Computed values

| compound | space group | system | functional | result | observed |
|---|---|---|---|---|---|
| hexagonal cadmium telluride | - | - | GGA-PBEsol | a-axis lattice constant 4.585 Å; unit cell dimension c 7.520 Å; density 5.821 g/cm³; ⟨dNN⟩ 2.811 Å; minimum distance from Cd to any other atom 2.811 Å | a = 4.57, c = 7.47 Å (hexagonal), density 5.9 g/cm³ (wurtzite, 300 K) |
| Ga₃B₃N₅As | No. 156 | -2.4% biaxial strain parallel to (0001) | PBE+D3(BJ) | a-axis lattice constant 2.734 Å; unit cell dimension c 17.60 Å; density 5.633 g/cm³; ⟨dNN⟩ 1.745 Å; minimum first-shell coordination distance d_min of As 2.442 Å; largest As–ligand distance in the first coordination shell 2.442 Å | - |
| α-MgH2 | P42/mnm | - | GGA-PBEsol | a-axis lattice constant 4.476 Å; unit cell dimension c 3.008 Å; density 1.450 g/cm³; ⟨dNN⟩ 1.927 Å; minimum distance from Mg to any other atom 1.927 Å | a = 4.501, c = 3.01 Å (α, rutile), density 1.38 g/cm³ |
| TaFeGe | No. 189 | non-spin-polarized | GGA-PBEsol | a-axis lattice constant 6.190 Å; unit cell dimension c 3.745 Å; density 12.40 g/cm³; ⟨dNN⟩ 2.472 Å | - |
| Sc3TaO7 | C2221 | - | GGA-PBEsol | a-axis lattice constant 7.205 Å; cell length b 9.990 Å; unit cell dimension c 7.065 Å; density 5.588 g/cm³; ⟨dNN⟩ 2.015 Å; minimum first-shell coordination distance d_min of Sc 2.052 Å | - |
| NaLiAg₂In₄S₈ | No. 5 | +4.5% biaxial strain parallel to (001) | GGA-PBEsol | a-axis lattice constant 8.685 Å; cell length b 11.68 Å; unit cell dimension c 7.971 Å; density 3.950 g/cm³; ⟨dNN⟩ 2.509 Å; minimum first-shell coordination distance d_min of In 2.477 Å | - |
| HfSi₅C₃Ge₃ | No. 6 | - | GGA-PBEsol | a-axis lattice constant 7.431 Å; cell length b 3.018 Å; unit cell dimension c 8.413 Å; density 5.223 g/cm³; ⟨dNN⟩ 2.047 Å; angle between the a and c axes of the conventional cell 105.2 degrees | - |
| Ga₃AlAs₄ | No. 8 | -0.5% biaxial strain parallel to (001) | GGA-PBEsol | a-axis lattice constant 13.21 Å; cell length b 3.987 Å; unit cell dimension c 6.955 Å; density 4.929 g/cm³; ⟨dNN⟩ 2.445 Å; minimum first-shell coordination distance d_min of Ga 2.443 Å | - |
| ZrTaNbVC₄ | No. 160 | +1% biaxial strain parallel to (0001) | GGA-PBEsol | a-axis lattice constant 3.164 Å; unit cell dimension c 30.35 Å; density 8.786 g/cm³; ⟨dNN⟩ 2.200 Å; minimum first-shell coordination distance d_min of Zr 2.283 Å; largest Zr–ligand distance in the first coordination shell 2.308 Å | - |
| Ti2Si2N4SO | Cm | - | GGA-PBE | a-axis lattice constant 5.336 Å; cell length b 9.855 Å; unit cell dimension c 5.192 Å; density 3.158 g/cm³; ⟨dNN⟩ 1.797 Å; angle between the a and c axes of the conventional cell 99.58 degrees | - |
| In₆AlGaTe₈ | No. 38 | - | r²SCAN | a-axis lattice constant 12.23 Å; cell length b 12.31 Å; unit cell dimension c 7.002 Å; density 5.690 g/cm³; ⟨dNN⟩ 2.842 Å | - |
| TbMn₆Ge₆ | No. 191 | - | GGA-PBE | a-axis lattice constant 5.192 Å; unit cell dimension c 8.135 Å | a = 5.232, c = 8.169 Å |
| CsPbBr3 | Amm2 | +2.4% uniaxial strain along [010] | GGA-PBEsol | a-axis lattice constant 5.918 Å; cell length b 11.75 Å; unit cell dimension c 11.47 Å; density 4.828 g/cm³; ⟨dNN⟩ 3.115 Å; minimum first-shell coordination distance d_min of Br 2.956 Å | unstrained CsPbBr3 (orthorhombic, Pnma): density 4.86 g/cm³ |
| NbRuO₄ | No. 65 | -1% biaxial strain parallel to (010) | r²SCAN | a-axis lattice constant 6.443 Å; cell length b 6.637 Å; unit cell dimension c 3.095 Å; density 6.474 g/cm³; ⟨dNN⟩ 1.986 Å; minimum first-shell coordination distance d_min of O 1.967 Å | - |
| shandite Co₃Sn₂S₂ | - | -3% biaxial strain parallel to (112̄0) | GGA-PBEsol | a-axis lattice constant 5.215 Å; unit cell dimension c 12.58 Å; density 7.819 g/cm³; ⟨dNN⟩ 2.255 Å; minimum first-shell coordination distance d_min of S 2.116 Å; largest S–ligand distance in the first coordination shell 2.131 Å | unstrained Co3Sn2S2 (rhombohedral, R-3m): a = 5.368 Å, density 7.25 g/cm³ (298 K, calculated from X-ray cell) |
| Na₉Ga₄ | No. 63 | under 3 GPa pressure | r²SCAN | a-axis lattice constant 5.119 Å; cell length b 8.869 Å; unit cell dimension c 25.91 Å; density 2.743 g/cm³; ⟨dNN⟩ 2.784 Å; minimum first-shell coordination distance d_min of Na 2.876 Å | - |